Q: What does SevenNet-0 (machine-learned potential) give for Mn3FeTe4 (manganese iron telluride) (space group P-3m1)?
A: The G_VRH is 25.89 GPa, the E_Hill is 65.91 GPa, the elastic modulus C11 is 91.68 GPa, the elastic modulus C12 is 35.55 GPa, the elastic modulus C13 is 28.64 GPa and the elastic modulus C33 is 71.12 GPa.

Q: What does PET-MAD-S 1.6 (machine-learned potential) give for the (1 1 1) face of CaF2 (calcium fluoride) (space group Fm-3m) (film thickness 9.4 Å)?
A: The surface energy per unit area is 0.50 J/m2.
Experiment gives it a surface energy of 0.45 J/m² (fluorite, single crystal, (111) face, cleavage).

Q: What does GGA-PBEsol give for the (100) surface of CaMn2Ge2 (space group I4/mmm) (7.9 Å film)?
A: The total magnetic moment per atom is 0.90 Bohr magnetons per atom.

Task: estimate the GGA-PBE result for P2-NaCoO2 (space group P63/mmc).
Answer: lattice constant a 2.923 Å and lattice constant c 10.48 Å

Task: estimate the GGA-PBE result for the L12 NbCo3(1 1 1) surface (film thickness 10.3 Å).
Answer: density of states within about 0.2 eV of the Fermi energy 1.404 states/eV per atom

Task: estimate the GGA-PBEsol result for the (0 0 1) face of Mn2CoO3 (manganese cobalt oxide) (space group Immm) (film thickness 17.8 Å).
Answer: density of states within about 0.2 eV of the Fermi energy 0.645 states/eV per atom, spin polarization near EF -9.34 % and maximum atom-resolved spin moment 3.791 μ_B

Task: estimate the r2SCAN+rVV10 result for the Ru(0001) surface (film thickness 4.3 Å).
Answer: density of states within about 0.2 eV of the Fermi energy 1.233 states/eV per atom

Q: What does PBEsol+D3 give for Pb on the Al site in ordered Ga0.25Al0.75N (space group P-43m) (substituted fraction x = 1/12)?
A: The computed widest band gap in the vicinity of the Fermi level is 1.940 eV and the computed energy gap between occupied and unoccupied states is 0.000 eV.
As measured, Ga0.25Al0.75N (alloy, wurtzite, P63mc) has a band gap of 5.25 eV (film, 300 K, deep-UV photoluminescence).

Task: estimate the GGA-PBEsol result for the (010) surface of Si2N2O (space group Cmc21) (11.0 Å film).
Answer: surface energy per unit area 2.18 J/m2

Task: estimate the revPBE result for the rutile HfO2(1 1 0) surface (film thickness 3.5 Å) (remark: doubtful: it includes the strain energy of another functional's geometry).
Answer: surface energy per unit area 1.87 J/m2

Q: What does r²SCAN give for Ba on the La site (site 2 of 2) in bixbyite La2O3 (substituted fraction x = 1/16) (remark: doubtful: the moment doesn't fit the electron count, so bands are partly filled on this k-mesh)?
A: The computed widest band gap in the vicinity of the Fermi level is 3.900 eV and the computed energy gap between occupied and unoccupied states is 0.000 eV.
In experiments on La2O3 (C-form, Ia-3), the optical gap is 5.6 eV (film, onset of strong absorption, UV absorption edge).

Task: estimate the GGA-PBE result for Ge on the As site in NaSn2As2 (sodium tin arsenide) (space group R-3m) (substituted fraction x = 1/14).
Answer: substitution energy 0.95 eV